Simulation summary

Task: estimate the DFT (PBEsol) result for TaMoIr2 (Cmmm).
Answer: DOS within ~0.2 eV of EF 0.747 states/eV per atom, mean magnitude of the group velocity on the Fermi surface 5.395 10⁵ m/s, Voigt–Reuss–Hill shear modulus 157.7 GPa, Young's modulus (Voigt–Reuss–Hill average) 406.1 GPa, intraband plasma frequency ωp (isotropic average) 7.167 eV and product of resistivity and electron mean free path, averaged over directions 6.678 10⁻¹⁶ Ω m²

Q: What does PET-OMat-S (machine-learned potential) give for CsMg2Cd2P3 (P4mm)?
A: The cell volume per atom is 26.2 Å³/atom.

In experiments on unstrained HfSiO4 (I41/amd), the volume is 10.73 Å³/atom (diffraction).
Task: estimate the PET-MAD-S 1.6 (machine-learned potential) result for hafnon (HfSiO4) (under biaxial strain of -1% in the (100) plane).
Answer: cell volume per atom 10.6 Å³/atom

Q: What does HSEsol give for ordered Mg0.25Hg0.75Se0.25Te0.75 (No. 160) (using the MgCd3SeTe3 cell parameters)?
A: The calculated direct band gap is 0.334 eV.

Q: What does PET-OMAD-S (machine-learned potential) give for Cd2SnSiN4 (I-4)?
A: The E_f is -0.27 eV atom⁻¹.

Q: What does DFT (PBEsol) give for Nb2CdC (P63/mmc)?
A: The E_f is -0.41 eV atom⁻¹.

Task: estimate the r2SCAN meta-GGA result for Pb4CdS3Se2 (I4mm) (remark: without LO-TO splitting).
Answer: highest optical phonon frequency at Γ 221 cm-1

Task: estimate the HSEsol result for TiAu4Al (No. 65).
Answer: elastic Debye temperature θD 250.1 K